Computed values

Crystal & Space group & Theory & Remark & Result & observed \\
\hline
CaTe2O5 & P21/c & RPBE & - & static dielectric constant 12.2 & CaTe2O5 (phase not stated): static permittivity = 19.3 (ceramic, at 10 GHz) \\
Ba4Ag3Ge20 & Pm-3n & PBE0 & - & volume 23.9 Å³ per atom & volume = 23.59 Å³/atom (diffraction) \\
hcp Ru & P63/mmc & rVV10 & - & volume 14.2 Å³ per atom & volume = 13.57 Å³/atom (diffraction) \\
K3B6O10Br & R3m & MS2 & - & lattice constant a 10.095 Å; lattice constant c 8.880 Å & a = 10.115, c = 8.859 Å (single crystal) \\
Ag8SnSe6 & Pmn21 & DFT (PBE) & it relaxed far from the starting structure & lattice constant a 8.092 Å; lattice constant b 7.935 Å; lattice constant c 11.235 Å & a = 11.07 Å (β', 298 K, on the paper's own axes) \\
C-type scandium(III) oxide & - & PET-MAD, Reuss's bound at 300 K, on a structure that the potential relaxed and DFT didn't & - & bulk modulus 164 GPa & bulk modulus = 188 GPa (isothermal) \\
indium(II) telluride-II & - & revTPSS & the same as its TO mode, since it is a metal in this method & LO phonon at Γ 88.1 cm⁻¹ & - \\
zinc-blende boron monophosphide & F-43m & r2SCANh & - & Debye temperature 1109 K & Debye temperature = 985 K \\
θ-copper dialuminide & I4/mcm & MS2 & - & volume 14.4 Å³ per atom & volume = 14.96 Å³/atom (diffraction) \\
Co3Al2Si3O12 & Ia-3d & BLYP & - & lattice constant a 11.665 Å & a = 11.46 Å (diffraction) \\
β-Ga2O3 & C2/m & DFT (LDA) & - & volume 10.2 Å³ per atom & volume = 10.44 Å³/atom (273 K, diffraction) \\
cubic Laves phase cerium dialuminide & - & RPBE & - & elastic constant C33 144 GPa; elastic constant C44 43.1 GPa; elastic constant C66 43.1 GPa & - \\